crystal & symmetry & case & functional & atomic volume [Å^3/atom] & measured \\
\hline
ordered ZrMo$_{1.5}$W$_{0.5}$O$_8$ & P1 & -0.5% biaxial strain in the (001) plane & r2SCAN meta-GGA & 13 & - \\
Ag2CdGeSSe3 & Cm & - & PET-OMAD-S (machine-learned potential) & 25 & - \\
InAu$_4$Ba$_2$Si$_3$ & P-4m2 & - & HSE06 hybrid DFT & 22 & - \\
Ru$_4$Ti$_3$Mg & R-3m & -1% biaxial strain in the (0001) plane & PET-OMat-S (machine-learned potential) & 15 & - \\
NaUO4 & R-3m & +2.4% biaxial strain in the (0001) plane & HSE12s & 13 & unstrained NaUO4 (R-3m): volume = 13.28 Å³/atom (diffraction) \\
Ni$_4$Pt$_2$PdFe & P-4m2 & at 12 GPa & DFT (PBEsol) & 12 & - \\
Ti2CoNiSi2 & R3m & - & r2SCAN meta-GGA & 14 & - \\
SnAs$_4$Se$_7$ & P-3m1 & - & SCAN+rVV10 & 24 & - \\
NiY$_5$Se$_4$ & I4/m & - & WC & 23 & - \\
HfPd2O6 & P-31m & - & mBEEF & 11 & - \\
In$_5$BP$_4$Sb$_2$ & Cm & - & r2SCAN meta-GGA & 26 & - \\
InAlB2N4 & P3m1 & - & HSE06 hybrid DFT & 9 & - \\
ordered HfPtS$_3$Te$_{0.5}$Se$_{0.5}$ & P1 & - & r2SCAN+D3(BJ) & 22 & - \\
Pt$_7$Si & Fm-3m & - & r2SCAN meta-GGA & 15 & - \\
GaRu$_2$Sc$_3$ & P4/mmm & +1% biaxial strain in the (001) plane & DFT (PBEsol) & 17 & - \\
IrRu3 & C2/m & - & DFT (PBEsol) & 14 & - \\